Computed values

When Nb$_5$Te$_4$ [I4/m] is calculated with r2SCAN+rVV10, the density of states within about 0.2 eV of the Fermi energy is 0.577 states/eV per atom. When InAl$_2$Sb$_3$ [I-4m2] is calculated with DFT-LDA (remark: without LO-TO splitting), the highest-frequency Γ mode without LO–TO splitting is 327 1/cm. When LiFeS$_2$ [C2/m] is calculated with vdW-DF-cx (remark: not the ground state; doubtful), the density of states within about 0.4 eV of the Fermi energy is 0.737 states/eV per atom. When La$_2$Cl$_3$Br$_3$ [Pm] is calculated with GW (G0W0 from PBE) (remark: doubtful), the calculated E$_g$ (direct) is 7.768 eV. We ran PET-OMat-S (machine-learned potential) on GaP [R-3m] and found that its volume per atom is 21 A^3/atom. Experiment gives GaP (F-43m) a volume of 20.24 Å³/atom (diffraction). When PbSi4C5 [P3m1] is calculated with DFT (PBEsol), the theoretical density is 5.383 g/cm³, the average nearest-neighbor distance ⟨d$_{NN}$⟩ is 1.905 Å, the lattice constant a is 3.195 Å, the lattice parameter c is 13.25 Å and the mean bond length between the Pb site and its 4 nearest neighbours is 2.167 Å. When HfMoNi [Imma] (-1% biaxial strain parallel to (001)) is calculated with SevenNet-0 (machine-learned potential), the strain energy per atom is 1.362 meV atom⁻¹ and the direction-averaged in-plane stress σ$_{ip}$ (positive for tension) is -1.357 GPa. When CePbGa$_2$O$_6$ [R32] is calculated with SevenNet-0 (machine-learned potential), the volume per atom is 12 A^3/atom. When InGaPSb [R3m] (uniaxial [11-20] strain of +3%) is calculated with DFT (PBE), the density of states within about 0.2 eV of the Fermi energy is 0.151 states/eV per atom, the ⟨v$_F$⟩ is 3.415 10⁵ m/s, the strain energy per atom is 3.830 meV atom⁻¹ and the uniaxial stress (+ tensile, − compressive) is 1.481 GPa. We ran DFT-LDA on LiCrC$_2$O$_6$ [R32] and found that its magnetic moment per atom is 0.3 μ_B/atom. We ran PET-OMAD-S (machine-learned potential) on HfNb$_3$ [P-6m2] and found that its volume per atom is 19 A^3/atom. We ran DFT (PBEsol) on Sr$_2$BiTaO$_6$ [R-3] and found that its heat of formation is -2.6 eV/atom. We ran PBE+U on SrGeCrNbO$_6$ [F-43m] and found that its highest spin magnetic moment among all atomic sites is 2.772 μB. We ran DFT (PBE) on TaNbCN [P4/mmm] (+1.5% uniaxial strain along [001]) and found that its density of states within about 0.2 eV of the Fermi energy is 0.405 states/eV per atom, its ⟨v$_F$⟩ is 8.124 10⁵ m/s, its strain energy per atom is 4.431 meV atom⁻¹ and its uniaxial stress (+ tensile, − compressive) is 8.473 GPa. We ran DFT (PBE) on Re$_3$VS$_5$Se$_3$ [P3m1] and found that its magnetic moment per atom is 0.0 μ_B/atom. We ran LAK on wurtzite CdO [P63mc] and found that its volume per atom is 17 A^3/atom. In the lab, CdO (Fm-3m) shows a volume of 12.94 Å³/atom (diffraction). When wurtzite CdS is calculated with DFT-LDA (remark: without LO-TO splitting), the highest-frequency Γ mode without LO–TO splitting is 320 1/cm. In experiments on CdS (F-43m), the highest zone-centre phonon is 246 cm⁻¹ (film, 4.1 nm, 100 K, in situ resonant Raman). When Na5Sr2Bi3 [I4/mmm] is calculated with PET-OMat-S (machine-learned potential), the C$_{44}$ is 11.20 GPa, the ν$_{VRH}$ is 0.264, the longitudinal sound speed in the polycrystalline material is 2.699 km s⁻¹, the transverse wave speed c$_T$ in a polycrystalline solid is 1.529 km s⁻¹ and the Debye temperature derived from elastic moduli is 152.8 K. When EuPbTe2 [R-3m] is calculated with DFT (PBE), the volume per atom is 36 A^3/atom. We ran DFT (r2SCAN) on Nb2W3 [Fmmm] and found that its density of states within about 0.2 eV of the Fermi energy is 0.488 states/eV per atom. When TiSn$_2$S$_2$Se$_4$ [P3m1] (uniaxial [11-20] strain of -2%) is calculated with HSEsol (remark: doubtful: the step to a band edge, which was taken from another method's bands, may not hold here), the calculated E$_g$ (direct) is 0.652 eV. When SnSi$_3$Ge$_4$ [I-42m] is calculated with GFN1-xTB (tight binding), the volume per atom is 24 A^3/atom. We ran DFT (PBE) on Mn$_2$NCl [P3m1] and found that its magnetic moment per atom is 0.9 μ_B/atom. When SnSiO$_4$ [Pc] ((001)-plane biaxial strain: +4.5%, cell clamped out of plane) is calculated with DFT (r2SCAN) (remark: doubtful), the hole eff. mass (directional harmonic avg.) is 5.301 m0 and the strain energy per atom is 5.668 meV atom⁻¹. We ran MACE-MPA-0 (machine-learned potential) on CrBiMoSb$_3$ [Pm] (remark: without LO-TO splitting) and found that its highest-frequency Γ mode without LO–TO splitting is 225 1/cm. We ran DFT (PBEsol) on hcp Cu and found that its lowest q = 0 optical phonon frequency ν$_{opt}$ (minus sign if imaginary) is 111.8 1/cm. We ran DFT (r2SCAN) on Ba$_2$SrTi$_3$O$_9$ [Cmmm] and found that its heat of formation is -3.5 eV/atom. We ran SCAN on K$_2$TaNbO$_6$ [Pmm2] and found that its calculated bandgap is 2.2 eV. When KTa0.5Nb0.5O3 (alloy) is measured, the band gap is 3.6 eV. When Ca2MoFeSi2 [P-4m2] (at 6 GPa) is calculated with optB88-vdW, the magnetic moment per atom is 0.4 μ_B/atom. When Mg$_3$CdZn$_2$O$_6$ [Cm] (-1.2% biaxial strain parallel to (001)) is calculated with DFT (PBEsol), the strain energy per atom is 2.172 meV atom⁻¹ and the direction-averaged in-plane stress σ$_{ip}$ (positive for tension) is -2.115 GPa. We ran r2SCAN+D4 on Ag$_4$CuAl$_5$ [P-6m2] and found that its density of states within about 0.2 eV of the Fermi energy is 0.236 states/eV per atom. When a sheet of Bi2SSeTe is calculated with PBE+D3(BJ), the calculated E$_g$ (direct) is 1.334 eV.